DFT results

At the r²SCAN+rVV10 level, Li4CrSe2Br3 [P-3m1] (remark: the magnetic order is undecided) shows a largest atomic moment of 2.96 μB, a magnetisation of 0.18 T and a lead of parallel spins over the best other order of 0.0 meV per magnetic atom.

At the r²SCAN level, NaInCr4Te8 [F-43m] shows a largest atomic moment of 3.21 μB, a magnetisation of 0.34 T and a lead of parallel spins over the best other order of 7.8 meV per magnetic atom.

At the r²SCAN level, cubic ScCo2Zn [Fm-3m, cubic] shows a largest atomic moment of 1.08 μB, a magnetisation of 0.00 T, a size of the spin polarisation at Fermi level of 0.0 % and a lead of parallel spins over the best other order of -62 meV per magnetic atom.

At the r²SCAN+U level, cubic Rb2CrF6 [Fm-3m, cubic] (remark: the magnetic order is undecided) shows a largest atomic moment of 1.63 μB, a magnetisation of 0.15 T and a lead of parallel spins over the best other order of 0.0 meV per magnetic atom.

According to r²SCAN, monoclinic KCr3S5 [C2/m, monoclinic] (remark: the magnetic order is undecided) has a largest atomic moment of 2.77 μB, a magnetisation of 0.00 T and a lead of parallel spins over the best other order of -16 meV per magnetic atom.

At the r²SCAN+U level, 2H-BaMnO3 [P63/mmc] shows a largest atomic moment of 2.54 μB, a magnetisation of 0.00 T and a lead of parallel spins over the best other order of -106 meV per magnetic atom. As measured, it has an ordered moment of 1.31 μB (for Mn, 1.7 K, neutron powder diffraction).

At the r²SCAN level, cubic Mn3AgC [Pm-3m, cubic] shows a largest atomic moment of 3.43 μB, a magnetisation of 0.00 T, a size of the spin polarisation at Fermi level of 0.0 % and a lead of parallel spins over the best other order of -32 meV per magnetic atom.

At the PBE level, EuGdO2Cl [C2/m] shows a largest atomic moment of 6.67 μB, a magnetisation of 0.00 T and a lead of parallel spins over the best other order of -38 meV per magnetic atom.